Calculated properties

BEEF-vdW run on Mn₄CdGaC₂ in P6̄m2, #187 finished: density of states within about 0.2 eV of the Fermi level = 0.557 states/eV per atom, spin polarisation near the Fermi level = -18.47 %, largest spin moment on one atom = 2.331 μB
DFT-PBEsol run on manganese diboride in P6/mmm, #191 (remark: not the ground state) finished: elastic constant C12 = 177.9 GPa, elastic constant C13 = 136.7 GPa, elastic constant C33 = 421.3 GPa, elastic constant C44 = 149.7 GPa, largest spin moment on one atom = 1.671 μB, Poisson's ratio (Hill average) = 0.231; vs experiment: ordered moment 2.6 μB (powder, for Mn, neutron diffraction)
mBJ run on strontium nickel tungstate in I4/m, #87, +2% uniaxial strain along [001] finished: net magnetic moment = 0.2 μB/atom
PBEsol+DMFT run on Co4CP in Fddd finished: largest lasting moment of a d shell in the paramagnet = 0.159 μB, largest instantaneous moment of a d shell = 1.412 μB, mass enhancement of the quasiparticles = 1.428
DFT-r2SCAN run on Zr₂WNb₂C₅ in R3̄m, #166 finished: calculated band gap = 0.0 eV
DFT-r2SCAN run on La₂Ni₄CoSi₃ in P4̄m2, #115 finished: density of states within about 0.2 eV of the Fermi level = 0.729 states/eV per atom, spin polarisation near the Fermi level = -15.35 %, largest spin moment on one atom = 1.941 μB
DFT-PBEsol run on SnPb₂STe₂ in C2/m, #12, C2/m order (remark: doubtful: it relaxed to a cell whose proportions differ from the given one's by over 8%) finished: formation energy = -0.4 eV/atom
SCAN run on MoRu₄Ge₃ in I4/mmm, #139 finished: density of states within about 0.2 eV of the Fermi level = 0.434 states/eV per atom, largest spin moment on one atom = 1.284 μB
SOGGA11 run on Co₃Ge in Cmcm, #63, spins ferromagnetic finished: density of states within about 0.2 eV of the Fermi level = 0.781 states/eV per atom, spin polarisation near the Fermi level = -31.24 %, largest spin moment on one atom = 1.613 μB
DFT-PBEsol run on Zr₂Ag₅ in I4/mmm, #139 finished: formation energy = 0.0 eV/atom
DFT-PBEsol run on CrVO4 in C2/m, on the lattice of NiVO4 finished: net magnetic moment = 0.5 μB/atom
WC run on ZnGaSbS in R3m, #160 (remark: doubtful: it includes the strain energy of another functional's geometry) finished: formation energy = -0.3 eV/atom